{"compound": "L12 SnPt3", "space_group": "Pm-3m", "method": "r2SCAN+rVV10", "volume [Å³/atom]": 16.2, "observed": "volume 16.00 Å³/atom (diffraction)"}
{"compound": "Ruddlesden-Popper barium orthostannate", "space_group": "I4/mmm", "system": "-3.6% (001) biaxial strain", "method": "GGA-PBE", "remark": "without LO-TO splitting", "highest phonon wavenumber at q = 0 (without LO–TO splitting) [1/cm]": 695}
{"compound": "Hf1 Si4 Ta1 Ti2", "space_group": "Pmmm", "system": "under an applied pressure of 16 GPa", "method": "LDA", "electronic DOS in a window of about ±0.2 eV centered on the Fermi energy [states/eV per atom]": 0.507}
{"compound": "cubic cesium tin bromide", "space_group": "Pm-3m", "method": "HSE", "theoretical smallest valence-to-conduction band gap at the same k-point [eV]": 0.928}
{"compound": "Al1 Ge1 Ni2", "space_group": "Fm-3m", "system": "keeping the Ni2MnGe lattice", "method": "GGA-PBE", "electronic DOS in a window of about ±0.2 eV centered on the Fermi energy [states/eV per atom]": 0.335, "average v_F [10⁵ m/s]": 7.232, "largest on-site spin moment [Bohr magnetons]": 0.000}
{"compound": "Pt1 Ru1", "space_group": "P4/mmm", "system": "-0.8% (001) biaxial strain", "method": "r²SCAN", "electronic DOS in a window of about ±0.2 eV centered on the Fermi energy [states/eV per atom]": 1.311, "average v_F [10⁵ m/s]": 4.949, "E_strain [meV/atom]": 2.638, "mean in-plane normal stress in the tension-positive convention [GPa]": -3.644}
{"compound": "LiAg7", "space_group": "Fm-3m", "method": "GGA-PBEsol", "volume [Å³/atom]": 16.6}
{"compound": "Sn3Ge8C", "space_group": "Pm", "method": "GFN1-xTB (tight binding)", "volume [Å³/atom]": 22.9}
{"compound": "t-zirconia", "system": "under an applied pressure of 6 GPa", "method": "LDA", "volume [Å³/atom]": 10.5, "observed": "ZrO2 (P42/nmc) at ambient pressure: volume 11.13 Å³/atom (diffraction)"}
{"compound": "B2 N1 P1", "space_group": "P3m1", "method": "LDA", "enthalpy of formation [eV per atom]": -0.48}
{"compound": "Mn2 Sn1 V1", "space_group": "Fm-3m", "method": "MACE-MPA-0 (machine-learned potential)", "G_VRH [GPa]": 57.53, "modulus of elasticity (Hill average) [GPa]": 148.7, "C11 [GPa]": 178.3, "C12 [GPa]": 90.02, "C44 [GPa]": 68.66, "ν_H": 0.292}
{"compound": "Cu1 Zr1", "space_group": "Cm", "system": "+1.5% (010) biaxial strain", "method": "GGA-PBE", "electronic DOS in a window of about ±0.2 eV centered on the Fermi energy [states/eV per atom]": 1.048, "E_strain [meV/atom]": 3.829, "mean in-plane normal stress in the tension-positive convention [GPa]": 2.210}